formula, symmetry, system, functional, calculated bandgap energy [eV], experiment
Ba2TeI2, R-3m, -, HSE06, 3.42, -
MgGa₂Se₄ (magnesium gallium selenide), P-42m, -, r2SCAN-L, 1.56, "MgGa2Se4 (defect chalcopyrite-like, tetragonal, I-4): band gap = 2.96 eV (powder, 300 K, UV-Vis-NIR diffuse reflectance)"
SnCd3SeTe3, R3m, -, r2SCAN, 0.00, -
MgHfIrIn intermetallic, F-43m, -, HSE06, 1.17, -
LaYTl2S4, P2/m, +0.8% biaxial strain in the (001) plane, HSE06, 2.28, -
Sb₄O₂S₂TeSe, Cm, "+2% strain along the [010] axis, no transverse cell relaxation", optB88-vdW, 0.86, -
HfZrSe3Te, P3m1, -2.25% uniaxial strain along [1-100], N12-SX, 0.00, -
PtSnSeS₂, C2/m, -, rVV10, 0.72, -
Li2O, Fm-3m, +3% uniaxial strain along [111], r2SCAN, 5.67, unstrained Li2O (Fm-3m): band gap = 8.0 eV
LaCo₄Al₃ intermetallic, R-3m, -, HSE06, 0.00, -
AlInWO₆ (aluminum indium tungsten oxide), P312, -1% isotropic strain within the (10-10) plane, PBE0, 4.45, -
ZrZn intermetallic, Pnma, -, HSE12s, 0.00, -
MgZn3S2Te2, Amm2, -, r2SCAN, 1.49, -
LiIrS2, P-3m1, -, DD-r2SCANH, 1.92, -
ordered Cs₀.₂₅K₀.₇₅H, I4/mmm, +2.4% isotropic strain within the (001) plane, TASK, 5.33, -
Mo2PtS6, C2/m, -, OFR2, 0.00, -
ordered Zr₀.₅Ti₀.₂₅Hf₀.₂₅N, P3m1, -, HISS, 0.00, -
Al3GaO4, P1, +2.4% uniaxial strain along [001], evGW@r2SCAN, 4.75, -
Al4NP3, Cm, -, PBE0, 1.98, -
GeSb4Se7, P-3m1, +3% shear strain between [1-100] and [0001], HISS, 0.48, -
BaGeAs₂O₈, C2/m, -0.5% isotropic strain within the (001) plane, DD-r2SCANH, 7.10, -
TiRuIrPt intermetallic, Pmmm, -, M06-SX, 0.00, -
MgGa₂PbN₄ (magnesium gallium lead nitride), I-42m, -, DD-r2SCANH+SOC, 1.75, -
NbMo₃ intermetallic, P4₂/mmc, -, HSEsol+SOC, 0.00, -